LaCoO3 (R-3c); r2SCAN+U; maximum spin polarization of the current over all directions 0.0 %; maximum altermagnetic spin splitting 0.00 eV; average altermagnetic spin splitting 0.000 eV; E(lowest non-altermagnetic order) − E(lowest altermagnetic order) -47.7 meV per magnetic atom
K2BaMnS4 (I-42m); PBE; net magnetic moment μ 0.00 μ_B/atom
CdInS2Cl (P3m1); rev-vdW-DF2; E_exf 18.5 meV/Å^2; monolayer electron affinity 5.51 eV
orthorhombic NaBF4; r2SCAN, quasi-harmonic to first order; r²SCAN orientation-averaged coefficient of linear thermal expansion at 300 K 48.8 ×10⁻⁶ K⁻¹; r2SCAN Grüneisen parameter γ at 300 K 1.54 [measured: linear thermal expansion coefficient = 84.3 10⁻⁶/K (293 to 513 K, synchrotron powder XRD)]
WMnBe (Cmcm); r2SCAN; mass per unit volume 11.57 g/cm³; decomposition energy ΔEd (compound minus competing phases) 108 meV atom⁻¹; cohesion energy 5.05 eV per atom; electronic DOS g(EF) 0.59 per eV per atom
NbOI3 (C2); HSE06; theoretical direct band gap 1.60 eV
Hf3Zr2NiSn3 (P6_3/mcm); r2SCAN; net magnetic moment μ 0.00 μ_B/atom
CrI2 (R-3); r2SCAN+rVV10; net magnetic moment μ 1.33 μ_B/atom
BaSrPBr (R3m); r2SCAN; r2SCAN-calculated ε_inf 4.98
TlLuTa2O8 (P2); HSE06; theoretical direct band gap 4.11 eV
Cs3Cu3As2 (R-3m); HSE06; atomic volume 31.2 A^3/atom
HfZr2O6 (P4_2/nmc); r2SCAN; high-frequency dielectric constant ε∞ 4.96; lowest optical phonon frequency at Γ 25 cm⁻¹; highest Γ-point phonon frequency including LO–TO splitting 738 cm⁻¹